At the r²SCAN level, Tl-2212 (Tl2Cu2CaBa2O8) shows an a of 3.845 Å, a cell length c of 30.00 Å, a mass density of 7.325 g/cm³, an average nearest-neighbor distance ⟨dNN⟩ of 2.109 Å, a smallest first-neighbour distance of copper of 1.923 Å and a largest Cu–ligand distance in the first coordination shell of 1.923 Å. When Tl2Cu2CaBa2O8 (I4/mmm) is measured, a = 3.855, c = 29.318 Å (single crystal, single-crystal X-ray diffraction) and the density is 7.46 g/cm³ (2212, theoretical density of ideal crystal).

At the r²SCAN level, PbSnCs2Se6 in P1 (+2% biaxial strain in the (001) plane) shows an a of 7.427 Å, a cell parameter along the b axis of 7.704 Å, a cell length c of 8.093 Å, a mass density of 4.726 g/cm³, an average nearest-neighbor distance ⟨dNN⟩ of 2.778 Å and a smallest first-neighbour distance of selenium of 2.389 Å.

According to r²SCAN, Sr2CaBN3 in P4/mmm has an a of 3.722 Å, a cell length c of 8.395 Å, a mass density of 3.829 g/cm³ and an average nearest-neighbor distance ⟨dNN⟩ of 1.979 Å.

At the r²SCAN level, MgCdSTe in I-4m2 (at 6 GPa) shows an a of 5.578 Å, a cell length c of 11.09 Å, a mass density of 5.705 g/cm³, an average nearest-neighbor distance ⟨dNN⟩ of 2.610 Å, a smallest first-neighbour distance of cadmium of 2.584 Å and a largest Cd–ligand distance in the first coordination shell of 2.960 Å.

At the r²SCAN level, Ga2PdCo2IrMn2 in P-4m2 (at 8 GPa) shows an a of 4.151 Å, a cell length c of 5.830 Å, a mass density of 11.01 g/cm³, an average nearest-neighbor distance ⟨dNN⟩ of 2.531 Å, a smallest first-neighbour distance of gallium of 2.535 Å and a largest Ga–ligand distance in the first coordination shell of 2.537 Å.

According to r²SCAN, V2Hf3O10 in R-3m has an a of 3.492 Å, a cell length c of 42.20 Å, a mass density of 8.912 g/cm³ and an average nearest-neighbor distance ⟨dNN⟩ of 2.085 Å.

At the PBEsol level, RhCo5Mo2 in Amm2 (+1% biaxial strain in the (010) plane) shows an a of 4.124 Å, a cell parameter along the b axis of 5.113 Å, a cell length c of 8.916 Å, a mass density of 10.41 g/cm³, an average nearest-neighbor distance ⟨dNN⟩ of 2.499 Å and a smallest first-neighbour distance of molybdenum of 2.480 Å.

According to r²SCAN, In3Sc4N7 in I4/mmm (-1% biaxial strain in the (001) plane) has an a of 3.203 Å, a cell length c of 32.39 Å, a mass density of 6.221 g/cm³, an average nearest-neighbor distance ⟨dNN⟩ of 2.240 Å, a smallest first-neighbour distance of scandium of 2.221 Å and a largest Sc–ligand distance in the first coordination shell of 2.321 Å.